Simulation summary

1. Lu1 O4 Ta1 [Cmmm]: MACE-MPA-0 (machine-learned potential) lowest zone-center optical phonon frequency (negative if imaginary) -83.23 cm-1
2. kappa-Fe3AlC [Pm-3m]: TPSS DOS within ~0.2 eV of EF 0.845 states/eV per atom, degree of spin polarisation around EF -14.22 %, maximum local spin moment 1.256 Bohr magnetons
3. S2 Sn1 [Fd-3m]: r²SCAN (remark: without LO-TO splitting) highest optical phonon frequency at Γ 322 cm-1; vs expt.: S2 Sn1 (P-3m1): highest zone-centre phonon = 339 cm⁻¹ (single crystal, room-temperature far-infrared reflectivity)
4. InGaAlAs3 [P3m1]: r²SCAN electron effective mass m* 0.04 m_e
5. As1 In3 Sb2 [P3m1], biaxially strained by +0.5% in the (0001) plane: GGA-PBEsol strain perpendicular to the (0001) plane -0.311 %
6. Nb1 O8 Ta1 Y2 [P-4m2], biaxially strained by -1.5% in the (100) plane: PET-MAD-S 1.6 (machine-learned potential) cell volume per atom 14.4 A^3/atom
7. ordered Mg0.5Zn0.5O [R3m]: GGA-PBEsol total-energy difference E − E(ordered P-4m2) 2.163 meV atom⁻¹
8. F5 P1 [P63/mmc]: rev-vdW-DF2 electron effective mass m* 0.72 m_e